DFT results

rhombohedral KZn₂(BO₃)Cl₂ (R32) was studied in HSE06, where its calculated lowest direct bandgap equals 5.93 eV, its density equals 2.61 g/cm^3 and its E_hull (compound itself excluded from the hull) equals -33 meV/atom.
monoclinic CdAl₄Sb₄S (Cm) was studied in HSE06, where its calculated lowest direct bandgap equals 0.10 eV and its calculated band gap with SOC equals 0.09 eV.
Within HSE06, cubic KI (Fm-3m) is found to have a calculated lowest direct bandgap of 4.94 eV and a calculated band gap with SOC of 4.59 eV. Experiment gives it a band gap of 6.07 eV (NaCl structure) and a band gap of 6.1 eV.
Within HSE06, orthorhombic SrCaO₂ (Pnma) is found to have a calculated lowest direct bandgap of 4.58 eV and a calculated band gap with SOC of 4.57 eV.